## CoFeO₅Ti [Cm]
PET-OMat-S (machine-learned potential) results
arithmetic mean of the Voigt and Reuss shear moduli: 72.71 GPa
VRH-averaged elastic modulus E: 190.1 GPa
Voigt-Reuss-Hill Poisson ratio ν_VRH: 0.307
longitudinal sound velocity vl (polycrystalline): 7.581 km s⁻¹
shear sound speed (polycrystalline): 4.000 km s⁻¹
θD from the mean sound velocity: 597.2 K

## α-sodium hexafluoroarsenate
DFT-LDA results
remark: doubtful: the cell is unstable against strain in DFT
arithmetic mean of the Voigt and Reuss shear moduli: 14.11 GPa
VRH-averaged elastic modulus E: 37.98 GPa
elastic stiffness coefficient c11: 56.43 GPa
elastic stiffness coefficient c12: 32.73 GPa
elastic stiffness coefficient c13: 28.05 GPa
elastic stiffness coefficient c33: 81.99 GPa

## TaNbP2 [Imm2]
PET-MAD-S 1.6 (machine-learned potential) results
arithmetic mean of the Voigt and Reuss shear moduli: 97.94 GPa
VRH-averaged elastic modulus E: 246.4 GPa
Voigt-Reuss-Hill Poisson ratio ν_VRH: 0.258
longitudinal sound velocity vl (polycrystalline): 5.845 km s⁻¹
shear sound speed (polycrystalline): 3.338 km s⁻¹
θD from the mean sound velocity: 439.6 K

## gallium arsenide [P6₃mc], constrained to the InAs lattice
PW91 results
remark: doubtful
arithmetic mean of the Voigt and Reuss shear moduli: 25.90 GPa
VRH-averaged elastic modulus E: 51.43 GPa
elastic stiffness coefficient c11: 52.32 GPa
elastic stiffness coefficient c12: 1.34 GPa
elastic stiffness coefficient c13: -3.68 GPa
elastic stiffness coefficient c33: 59.56 GPa
measured: unstrained GaAs (F-43m): shear modulus 46.6 GPa, Young's modulus 116 GPa

## zinc germanium nitride [R3m]
DFT-LDA results
arithmetic mean of the Voigt and Reuss shear moduli: 82.83 GPa
VRH-averaged elastic modulus E: 215.1 GPa
elastic stiffness coefficient c11: 307.9 GPa
elastic stiffness coefficient c12: 131.7 GPa
elastic stiffness coefficient c13: 94.18 GPa
elastic stiffness coefficient c33: 343.9 GPa

## Cd2STe [P3m1]
r²SCAN results
arithmetic mean of the Voigt and Reuss shear moduli: 14.95 GPa
VRH-averaged elastic modulus E: 40.60 GPa
elastic stiffness coefficient c11: 68.56 GPa
elastic stiffness coefficient c12: 39.20 GPa
elastic stiffness coefficient c13: 33.30 GPa

## CoGeHfSi [Pm]
MACE-MPA-0 (machine-learned potential) results
arithmetic mean of the Voigt and Reuss shear moduli: 45.92 GPa
VRH-averaged elastic modulus E: 119.8 GPa

## AgCuI₂ [P3m1]
DFT-LDA results
arithmetic mean of the Voigt and Reuss shear moduli: 7.87 GPa
VRH-averaged elastic modulus E: 22.34 GPa
elastic stiffness coefficient c11: 55.46 GPa
elastic stiffness coefficient c12: 38.84 GPa
elastic stiffness coefficient c13: 39.16 GPa

## TaVP2 [Imm2]
MACE-MPA-0 (machine-learned potential) results
arithmetic mean of the Voigt and Reuss shear moduli: 132.0 GPa
VRH-averaged elastic modulus E: 325.2 GPa
Voigt-Reuss-Hill Poisson ratio ν_VRH: 0.232
longitudinal sound velocity vl (polycrystalline): 6.676 km s⁻¹
shear sound speed (polycrystalline): 3.946 km s⁻¹
θD from the mean sound velocity: 535.1 K

## cuprite copper(I) oxide
GGA-PBEsol results
arithmetic mean of the Voigt and Reuss shear moduli: 5.59 GPa
VRH-averaged elastic modulus E: 16.55 GPa
elastic stiffness coefficient c44: 4.60 GPa
measured: shear modulus 10.35 GPa (Cu2O type, Hill average from single-crystal elastic constants, ultrasonic pulse), Young's modulus 30.12 GPa, C44 10.9 GPa (4 K, ultrasonic pulse echo)

## GaN₄Sc₃ [P4/mmm], constrained to the Sc₃InN₄ lattice
GGA-PBE results
arithmetic mean of the Voigt and Reuss shear moduli: 113.0 GPa
VRH-averaged elastic modulus E: 269.4 GPa
elastic stiffness coefficient c11: 336.4 GPa
elastic stiffness coefficient c12: 15.66 GPa
elastic stiffness coefficient c13: 97.25 GPa

## BiSb₃SeTe₅ [R3m]
PET-MAD-S 1.6+D3(BJ) (machine-learned potential) results
arithmetic mean of the Voigt and Reuss shear moduli: 18.29 GPa
VRH-averaged elastic modulus E: 46.19 GPa

## rhenium tetraboride [Immm]
MACE-MPA-0 (machine-learned potential) results
arithmetic mean of the Voigt and Reuss shear moduli: 189.1 GPa
VRH-averaged elastic modulus E: 467.6 GPa

## ZrPtS4 [C2/m]
PET-OMAD-S+D3(BJ) (machine-learned potential) results
arithmetic mean of the Voigt and Reuss shear moduli: 19.97 GPa
VRH-averaged elastic modulus E: 52.30 GPa
highest zone-center phonon frequency of the computed cell: 359.0 1/cm
relative energy vs. P2/m ordering: -11.79 meV atom⁻¹
Voigt-Reuss-Hill Poisson ratio ν_VRH: 0.310

## Co₂Cu [C2/m]
EAM (force field) results
arithmetic mean of the Voigt and Reuss shear moduli: 61.81 GPa
VRH-averaged elastic modulus E: 163.8 GPa
Voigt-Reuss-Hill Poisson ratio ν_VRH: 0.325
longitudinal sound velocity vl (polycrystalline): 5.189 km s⁻¹
shear sound speed (polycrystalline): 2.643 km s⁻¹
θD from the mean sound velocity: 392.4 K

## AlGa₂O₆Sc [R3]
MACE-MPA-0 (machine-learned potential) results
arithmetic mean of the Voigt and Reuss shear moduli: 84.65 GPa
VRH-averaged elastic modulus E: 220.3 GPa
elastic stiffness coefficient c11: 347.3 GPa
elastic stiffness coefficient c12: 159.6 GPa
elastic stiffness coefficient c13: 103.6 GPa
elastic stiffness coefficient c33: 266.4 GPa